DFT results

PBEsol gives ordered ZnSe0.5Te0.5 (P3m1) a bulk modulus of 63 GPa.
PET-MAD-S 1.6+D3(BJ) (machine-learned potential) gives In3Ga2Sb5 (Cm) a bulk modulus of 46 GPa.
Experiment gives SrZrO3 (Pnma) a bulk modulus of 157 GPa (powder, quoted from McKnight et al. and Knight and Bull). MACE-MPA-0 (machine-learned potential) predicts that SrZrO3 (strontium zirconate) (P4/mbm) has a bulk modulus of 145 GPa.
Experimentally, KMgF3 (Pm-3m) has a bulk modulus of 75.6 GPa (298 K, ultrasonic pulse superposition). WC predicts that perovskite KMgF3 (Pm-3m) has a bulk modulus of 71 GPa.
SevenNet-0 (machine-learned potential) gives Al4NbC4 (P-3m1) a bulk modulus of 177 GPa.
PET-OMat-S (machine-learned potential) gives AlScGa6N8 (C2/m) a bulk modulus of 205 GPa.
PET-OMat-S (machine-learned potential) predicts that AgIr3Ni2 (P3m1) has a bulk modulus of 225 GPa.
PET-OMat-S (machine-learned potential) gives AlTaNbMo3 (Cmm2) a bulk modulus of 196 GPa.
SevenNet-0 (machine-learned potential) predicts that Zr3Tl (Pm-3n) has a bulk modulus of 92 GPa.
Stillinger-Weber (force field) gives Cd4Se3Te (Pmm2) a bulk modulus of 50 GPa.
PET-MAD-S 1.6+D3(BJ) (machine-learned potential) gives AgPO3 (silver metaphosphate) (Fd-3m) a bulk modulus of 226 GPa.
SevenNet-0 (machine-learned potential) gives HfNbTa2Mo4 (P4/mmm) a bulk modulus of 209 GPa.
PET-OMat-S (machine-learned potential) predicts that ordered Ta0.5Nb0.5C (R-3m) has a bulk modulus of 300 GPa.
PET-OMat-S (machine-learned potential) predicts that Ru2O3 (ruthenium(III) oxide) (R-3c) has a bulk modulus of 218 GPa.
MACE-MPA-0 (machine-learned potential) predicts that TaAl3 (tantalum trialuminide) (I4/mmm) (using the VAl3 cell parameters) has a bulk modulus of 209 GPa.
PET-OMat-S+D3(BJ) (machine-learned potential) predicts that Zn2GeP2Cl2 (C2) has a bulk modulus of 30 GPa.
PET-MAD-S 1.6 (machine-learned potential) predicts that W2HfSnTe8 (C2/m) has a bulk modulus of 31 GPa.
Experiment gives TiN (Fm-3m) a bulk modulus of 292 GPa. PBEsol gives rock-salt TiN (Fm-3m) a bulk modulus of 303 GPa.
In experiments on LiH (Fm-3m), the bulk modulus is 31.3 GPa (single crystal, 298 K, natural Li isotopes, adiabatic). PET-MAD-S 1.6 (machine-learned potential) gives LiH (lithium hydride) (Fm-3m) a bulk modulus of 37 GPa.
PET-OMat-S (machine-learned potential) predicts that Nb3WO8 (Cmmm) has a bulk modulus of 218 GPa.
PET-OMAD-S (machine-learned potential) predicts that TaNbV2O10 (P4) has a bulk modulus of 86 GPa.
LDA gives CsCl-type LiAg (Pm-3m) a bulk modulus of 59 GPa.
PET-MAD-S 1.6 (machine-learned potential) predicts that ordered Zn0.5Hg0.5S (P4/mmm) has a bulk modulus of 83 GPa.
In experiments on Al2O3 (R-3c), the bulk modulus is 250 GPa (ceramic, 293 K, 99.8% Al2O3, 0.2% MgO, 96% dense). rigid-ion Morse (force field) gives theta-alumina a bulk modulus of 218 GPa.